delta-GaSe in #186, 2D sheet, 2 ML; r2SCAN+D3(BJ); energy of cleavage: 0.3 J/m2
ZrPtS2Se2 in #6, 2D sheet, thickness 1 layer; PBE0@PBE; theoretical minimum direct band gap: 2.490 eV
Sr2NF, (11-20) film, about 8 Å thick ({110} on the underlying cubic axes), with Br for the outermost F; PBEsol; theoretical minimum direct band gap: 0.795 eV
ordered Hf0.5Ti0.5C in #166, (11-20) surface, film 4.7 angstroms in thickness; LDA; average distance from each atom to its closest neighbor: 2.138 Å; film thickness measured between the outermost atomic centers: 3.065 Å; shortest interatomic distance: 2.099 Å
Ti2Ni2GeSi in #31; MACE-MPA-0 (machine-learned potential); lowest Γ-point phonon frequency excluding acoustic modes (imaginary reported as negative): 102.4 cm-1
FeCoPd4 in #8; SevenNet-0 (machine-learned potential); average volume per atom: 14 Å^3/atom
MoRuP in #189, (10-10) surface, film 21.0 angstroms in thickness; PET-OMat-S (machine-learned potential); E_surf: 2.5 J/m2
GaAlB2N4 in #156, (11-20) surface, film 7.2 angstroms in thickness; PBEsol; E_surf: 0.9 J/m2
ThRhAl in #189; PET-MAD-S 1.6 (machine-learned potential); formation energy from the elements: -1.0 eV atom⁻¹
beta-MoTe2, 2D sheet, thickness 1 layer; rev-vdW-DF2; vacuum work function: 4.7 eV; vs experiment: MoTe2 (1T' (monoclinic), P21/m): work function 4.5 eV (film, UPS)
GeAsSe, neutral As vacancy in a sheet, 24-atom cell, chemical potentials of the pure elements; PBE (remark: doubtful: it includes the strain energy of another functional's geometry); E_form: 1.4 eV
CuAu-ordered In0.5Ga0.5P, neutral F interstitial, 32-atom host supercell; PBE; largest atomic shift in the host crystal: 0.111 Å
SnSi7 in P3m1, Al substituting for Sn, 1 in 4; PBEsol; length of lattice vector a: 3.885 Å; unit-cell edge length c: 13.04 Å; mean distance between the dopant and its 4 nearest neighbours: 2.411 Å; relative change in volume per atom: -1.210 %
Zr2Ni2In in #127; SevenNet-l3i5 (machine-learned potential); average volume per atom: 17 Å^3/atom
stannite-type Cu2MnSnS4, substitutional Br impurity at the S site, doped with 12.5% bromine; PBE; density of states within about 0.4 eV of the Fermi energy: 0.247 states/eV per atom; spin polarization ratio near the Fermi energy: 1.64 %; total spin magnetic moment of the cell: 9.041 μB; largest single-site spin moment (m_max): 3.913 μB
diamond (C), (110) surface, 18.9 Å layer with hydrogen surface passivation; r2SCAN; ionisation energy: 3.0 eV
YCoGa5 in P4/mmm, neutral Co vacancy, 28-atom cell, from the pure elements; PBE; E_form: 1.7 eV
rock-salt VC in #225, (001) surface, film 10.3 angstroms in thickness; r2SCAN; vacuum work function: 4.3 eV; vs experiment: VC (Fm-3m): work function 3.85 eV (298 K)
ScGaAlN3 in #44, (010) surface, film 4.3 angstroms in thickness; PBEsol; E_surf: 1.1 J/m2
face-centered cubic Ir, Pt at a substitutional site, 1 out of 27; PBEsol (remark: doubtful); substitution energy E_sub: 0.3 eV
SrMg2Bi2 in #164, substitutional Sn impurity at the Bi site, doped with 16.7% tin; PBEsol; length of lattice vector a: 4.772 Å; unit-cell edge length c: 7.904 Å; mean distance between the dopant and its 4 nearest neighbours: 2.870 Å; relative change in volume per atom: -0.639 %
rutile MgF2 in #136; PBE0@PBE; theoretical minimum direct band gap: 9.905 eV; vs experiment: band gap 12.2 eV
NiBr2 in #166, 2D sheet, thickness 1 layer; r2SCAN+rVV10; energy of cleavage: 0.2 J/m2
Al2NP in #156, (11-20) surface, film 6.9 angstroms in thickness; r2SCAN; ionisation energy: 5.5 eV